First-principles data

[DFT-HSE06] AlGaNP (space group Pmc21), C_N center, 1/8 substitution: computed largest eigenvalue gap in the neighborhood of the Fermi level = 0.772 eV, computed gap between the highest occupied and lowest unoccupied levels = 0.000 eV
[PBEsol+D3] ordered In0.2Al0.8N (space group I-4), (100) slab, 10.6 Å thick film: computed energy band gap = 0.76 eV [experiment: In0.2Al0.8N (alloy, P63mc): band gap = 4.24 eV (film, along c, 300 K, spectroscopic ellipsometry)]
[WC] Al3B2InP6 (space group P3m1): computed gap between the highest occupied and lowest unoccupied levels = 0.000 eV
[DFT-r2SCAN] S2Sc3Se (space group Immm), (100) slab, 5.5 Å thick film: surface energy σ = 1.02 J m⁻²
[GW (G₀W₀@r2SCAN)] TeAsI (space group P21/m), sheet, 1 layer: computed energy band gap = 2.10 eV
[PET-OMat-S (machine-learned potential)] CuGaHf (space group P-62m): volume = 16.1 Å³/atom
[rev-vdW-DF2] PdPt14W (space group P4/mmm), Ir_Pt center (site 1 of 5), 1/28 substitution: DOS near EF (about ±0.4 eV) = 1.184 states/eV per atom
[DFT-r2SCAN] GaIn3K4S8 (space group P1): formation energy = -1.14 eV per atom
[r2SCAN+D3(BJ)+SOC] B2Ba3Rh7 (space group C2/m), V_Ba^{0} center (20-fold site), supercell of 36 atoms: DOS near EF (about ±0.4 eV) = 0.854 states/eV per atom
[HLE16] elpasolite CrF6NaRb2: maximum site-projected spin moment = 3.151 μ_B
[DFT-HSE06] CuMg2Y2 (space group Ibam), (100) slab, 6.4 Å thick film: workfunction = 2.77 eV
[DFT-PBEsol] RhAuCuZn (space group F-43m): formation energy = -0.18 eV per atom